DFT results

NbO in Pm-3m, at 6 GPa
functional: PET-OMAD-S (machine-learned potential)
volume: 12.0 Å³ per atom
expt.: NbO (Pm-3m) at ambient pressure: volume 12.44 Å³/atom (diffraction)

rock-salt ZrC in Fm-3m, uniaxial [110] strain of +3%
functional: DFT (r2SCAN)
volume: 13.3 Å³ per atom
expt.: unstrained ZrC (Fm-3m): volume 12.98 Å³/atom (298 K, diffraction)

SrCa2NSb in P4/mmm
functional: LAK
volume: 25.2 Å³ per atom

AgAuSn2 intermetallic in P-3m1
functional: DFT-PBEsol
volume: 22.6 Å³ per atom

LiAlSi (lithium aluminum silicide) in F-43m, +1% (110) biaxial strain
functional: DFT-PBEsol
volume: 17.5 Å³ per atom
expt.: unstrained LiAlSi (F-43m): volume 17.38 Å³/atom (diffraction)

B1 BaSe, -0.5% (001) biaxial strain
functional: PET-MAD-S 1.6 (machine-learned potential)
volume: 36.2 Å³ per atom
expt.: unstrained BaSe (Fm-3m): volume 35.94 Å³/atom (diffraction)

gamma-TiAl
functional: DFT (LDA)
volume: 15.4 Å³ per atom

antifluorite Li2Te, uniaxial [111] strain of -1.2%
functional: PBE+D3
remark: doubtful
volume: 17.0 Å³ per atom
expt.: unstrained Li2Te (Fm-3m): volume 22.93 Å³/atom (diffraction)

zinc-blende BeS in F-43m
functional: DFT-PBEsol
volume: 14.1 Å³ per atom

KO (potassium oxide) in P63/mmc
functional: DFT (LDA)
volume: 16.2 Å³ per atom
expt.: KO (Cmce): volume 19.10 Å³/atom (diffraction)

T2-MgAl2C2
functional: PBE+D3(BJ)
volume: 11.3 Å³ per atom
expt.: volume 11.49 Å³/atom (298 K, diffraction)

MgGeAs2 in P3m1
functional: SCAN
volume: 25.1 Å³ per atom

epsilon-TiH2 in I4/mmm
functional: DFT-PBE
volume: 7.2 Å³ per atom
expt.: volume 7.25 Å³/atom (diffraction)

δ′-NbN in P63/mmc
functional: revPBE
volume: 10.9 Å³ per atom
expt.: volume 10.55 Å³/atom (diffraction)

HfSTe in F-43m
functional: PET-OMAD-S (machine-learned potential)
volume: 26.6 Å³ per atom

AlB2N2P in P3m1, -1% (0001) biaxial strain
functional: BLYP
volume: 9.9 Å³ per atom

rock-salt KBr in Fm-3m
functional: DFT-PBE
volume: 37.7 Å³ per atom
expt.: volume 35.94 Å³/atom (diffraction)

HfGeO4 in I41md
functional: DFT-PBE
volume: 11.3 Å³ per atom
expt.: HfGeO4 (I41/a): volume 10.34 Å³/atom (diffraction)

alpha-MoB2 in P6/mmm
functional: rSCAN
volume: 8.7 Å³ per atom
expt.: volume 8.14 Å³/atom (diffraction)

antifluorite K2Te
functional: DFT-PBEsol
volume: 43.8 Å³ per atom
expt.: volume 45.15 Å³/atom (diffraction)

zinc-blende BAs
functional: PBE+D2
volume: 13.6 Å³ per atom
expt.: volume 13.63 Å³/atom (diffraction)

L12 LaPd3 in Pm-3m, -1.2% biaxial strain in the (001) plane
functional: PET-OMAD-S (machine-learned potential)
volume: 17.4 Å³ per atom
expt.: unstrained LaPd3 (Pm-3m): volume 18.89 Å³/atom (diffraction)

B2 MgAg
functional: RPBE
volume: 19.4 Å³ per atom
expt.: volume 17.64 Å³/atom (diffraction)

cubic perovskite KTaO3, -1.2% (001) biaxial strain
functional: DFT-PBE
volume: 12.8 Å³ per atom
expt.: unstrained KTaO3 (Pm-3m): volume 12.69 Å³/atom (298 K, diffraction)